Simulation summary

At the HSE06 level, platinum digermanide [#225] shows an elastic constant C44 of 15.32 GPa, a Hill-averaged Poisson ratio of 0.438, a polycrystalline longitudinal sound velocity of 3.842 km s⁻¹, a polycrystalline shear wave velocity of 1.275 km s⁻¹ and an elastic Debye temperature θ_D of 164.8 K.
According to HSE06, Hf3Nb5Ru4 [#139] ([001] axis strained uniaxially by -1%) has a volume of 17.1 Å3/atom.
According to r2SCAN, Ta2V3Cu [#166] has a ΔH_f of -0.02 eV per atom.
At the rev-vdW-DF2 level, ZrRuCoAl [#216] shows a ΔH_f of -0.63 eV per atom.
At the PBEsol+D3 level, Ba2Al4Si3As [#115] shows a ΔH_f of -0.36 eV per atom.
According to r2SCAN, Pb5CdSe3Te3 [#156] has a ΔH_f of -0.57 eV per atom.
According to PBEsol, Co3Si2 [#166] has a magnetic moment per atom of 0.13 μB/atom.
According to PBE0, wurtzite beryllia ((11-20) biaxial strain, ε = -0.75%) has a calculated band-gap energy of 10.40 eV. In the lab, unstrained BeO (P63mc) shows a band gap of 10.5 eV (300 K, average over anisotropy).
At the PET-MAD-S 1.6+D3(BJ) (machine-learned potential) level, magnesium sulphide [#136] shows a lattice thermal conductivity (κ_xx + κ_yy + κ_zz)/3 at 300 K of 17.30 W/(m K), a basal-plane (⊥ c) lattice thermal conductivity at T = 300 K of 15.64 W/(m K), a c-axis component of the lattice thermal conductivity tensor at 300 K of 20.63 W/(m K) and a lattice thermal conductivity (κ_xx + κ_yy + κ_zz)/3 at 300 K with one isotope per element of 17.81 W/(m K).
According to OFR2, MgLa2Al [Fm-3m] has a volume of 28.3 Å3/atom.
At the HSE06 level, α-Zr2N2S ([0001] axis strained uniaxially by -1.6%) shows a calculated smallest direct gap of 2.583 eV.
According to MACE-MPA-0 (machine-learned potential), Sc3Hf2AlRh6 [Immm] (-2.4% biaxial strain in the (010) plane) has a volume of 16.2 Å3/atom.
According to WC, Cs2NaAuO [#123] (remark: doubtful: it includes the strain energy of another functional's geometry) has a ΔH_f of -0.69 eV per atom.
At the HSE06 level, SrZn2O3 [#71] shows a calculated smallest direct gap of 3.601 eV.
At the AM05 level, LaInSe2 [#4] shows a ΔH_f of -1.37 eV per atom.
According to r2SCAN, Ta2CrFe [#123] has a calculated band-gap energy of 0.00 eV.
At the rVV10 level, diphosphorus triselenide [#164] shows a bulk modulus B_0 of 42 GPa.
At the r2SCAN level, V3Ge2Sn [#44] (remark: doubtful) shows a ΔH_f of 0.16 eV per atom.
According to DD-RSH-CAM, magnesium selenide [#160] has a calculated band-gap energy of 4.30 eV. Experiment gives MgSe (zincblende, F-43m) a band gap of 4.0 eV.
At the PBEsol level, PtCd5 [P-6m2] shows a density of states N(E) averaged over approximately E_F ± 0.2 eV of 0.327 states/eV per atom, an intraband plasma frequency ω_p (isotropic average) of 6.490 eV, a free-carrier plasma energy in the ab plane of 6.078 eV, an intraband plasma frequency ω_p (E ∥ c) of 7.245 eV, an orientationally averaged ρλ figure of merit of 12.29 10⁻¹⁶ Ω m² and a bulk resistivity × MFP, basal plane of 12.28 10⁻¹⁶ Ω m².
According to r2SCAN, Sc3NiAu2 [#123] (at the lattice parameters of Sc3NiZn2) has a density of states N(E) averaged over approximately E_F ± 0.2 eV of 0.658 states/eV per atom, an intraband plasma frequency ω_p (isotropic average) of 5.647 eV, a free-carrier plasma energy in the ab plane of 6.118 eV, an intraband plasma frequency ω_p (E ∥ c) of 4.561 eV, an orientationally averaged ρλ figure of merit of 9.499 10⁻¹⁶ Ω m² and a bulk resistivity × MFP, basal plane of 8.595 10⁻¹⁶ Ω m².
At the LDA level, WSSe [P-3m1] (-1.6% biaxial strain in the (0001) plane) shows an energy difference ΔE with respect to the unstrained lattice of 8.596 meV per atom and a mean biaxial stress (tension positive) of -4.689 GPa.
At the r2SCAN level, BaSr2Pb3Se5S [P1] shows a ΔH_f of -1.52 eV per atom.
According to mBEEF, CeC2 [I4/mmm] has a volume of 14.9 Å3/atom. As measured, it has a volume of 16.21 Å³/atom (diffraction).
According to LDA, trigonal BaSi2 [P-3m1] has a density of states N(E) averaged over approximately E_F ± 0.4 eV of 0.352 states/eV per atom.
According to r2SCAN+SOC, SrPdZnGa2 [I-4m2] has a ΔH_f of -0.56 eV per atom.
At the vdW-DF3-opt1 level, AgAlSiSe4 [#82] shows a calculated band-gap energy of 1.79 eV.
At the DD-r2SCANH level, zincblende cadmium selenide [#216] shows a calculated band-gap energy of 1.54 eV. When it is measured, the band gap is 1.7 eV (zincblende, 300 K).
At the r2SCAN level, TaTiGe2Si2 [#12] shows a ΔH_f of -0.25 eV per atom.
At the HSE06 level, beta-magnesium silver antimonide ((100) biaxial strain, ε = +0.75%) shows a density of states N(E) averaged over approximately E_F ± 0.2 eV of 0.107 states/eV per atom, an energy difference ΔE with respect to the unstrained lattice of 0.891 meV per atom and a mean biaxial stress (tension positive) of 0.851 GPa.
At the PET-MAD-S 1.6 (machine-learned potential) level, CdHgZn4S2Te4 [#21] shows a ΔH_f of -0.59 eV per atom.
According to TASK, Al3NAs2 [#119] ((001) biaxial strain, ε = +4.5%) has a calculated smallest direct gap of 2.008 eV.